Computed values

- trigonal ordered Si$_{0.5}$Ge$_{0.25}$Sn$_{0.25}$ (space group No. 156), pressure: 4 GPa: PBE lowest Γ-point phonon frequency excluding acoustic modes (imaginary reported as negative) 44.06 1/cm
- orthorhombic Ga$_{2}$NP (space group No. 38): rVV10 volume 19.2 Å3/atom
- stishovite (SiO2) (space group P42/mnm): TPSS computed bandgap energy 5.30 eV [measured: optical gap 8.75 eV (single crystal, 290 K, optical absorption threshold)]
- cubic ordered Mg$_{0.75}$Zn$_{0.25}$S (space group No. 221), -1.5% (001) biaxial strain: RPBE volume 17.7 Å3/atom
- cubic Ag$_{2}$MgSc (space group No. 225): PBEsol cell parameter a 6.651 Å, crystal density 6.434 g cm⁻³, mean nearest-neighbor separation 2.880 Å, min. Sc–1NN distance 2.880 Å, maximum distance from Sc to its first-shell neighbors 2.880 Å
- rhombohedral IrMo (space group No. 166), +3% (0001) biaxial strain: PBE DOS within ~0.2 eV of E$_{F}$ 0.868 states/eV per atom, average band velocity magnitude at E$_{F}$ 5.904 10⁵ m/s, elastic strain energy 48.73 meV atom⁻¹, half-trace of the in-plane stress tensor (compression negative) 16.45 GPa
- monoclinic MoPt$_{5}$ (space group No. 8): AM05 DOS within ~0.2 eV of E$_{F}$ 0.977 states/eV per atom
- trigonal GeIn$_{3}$S$_{7}$Sb (space group No. 156), cell parameters taken from GeBi$_{3}$SbS$_{7}$: HSE03 computed minimum direct band gap 1.306 eV
- Cu3Au-type PbPt$_{3}$: PET-OMAD-S (machine-learned potential) lowest Γ-point phonon frequency excluding acoustic modes (imaginary reported as negative) 83.42 1/cm
- monoclinic O$_{8}$SiZr$_{3}$ (space group No. 12): PET-OMat-S (machine-learned potential) volume 11.7 Å3/atom
- cubic AgLi$_{2}$Sn (space group No. 225): PBEsol ΔH$_{f}$ -0.31 eV atom⁻¹
- Co6Zn5Al2 (space group P63/mmc): PBE cell parameter a 4.804 Å, cell length c 16.96 Å